First-principles data

| crystal | space group | system | theory | result | expt. |
|---|---|---|---|---|---|
| HfSiC₂ | P3m1, trigonal | ε_biax = -1.6% in the (0001) plane | DFT (PBEsol) | polycrystalline shear modulus in the Voigt-Reuss-Hill approximation 55.01 GPa; E_VRH 149.9 GPa; elastic tensor component C11 304.7 GPa; elastic tensor component C12 104.2 GPa; elastic tensor component C13 135.8 GPa | - |
| Ge (germanium) | - | - | DFT (PBEsol) | polycrystalline shear modulus in the Voigt-Reuss-Hill approximation 48.16 GPa; E_VRH 116.9 GPa; elastic tensor component C11 115.2 GPa; elastic tensor component C12 44.25 GPa; elastic tensor component C44 59.08 GPa; Voigt-Reuss-Hill Poisson ratio ν_VRH 0.213 | shear modulus = 55.3 GPa, Young's modulus = 131.6 GPa (isotropic aggregate from single-crystal data), C11 = 129 GPa (cubic, single crystal, 298 K), C12 = 48.23 GPa (single crystal, 298 K), C44 = 68.3 GPa (single crystal, 300 K), Poisson's ratio = 0.278 (close to -s12/s11, cube-axis value) |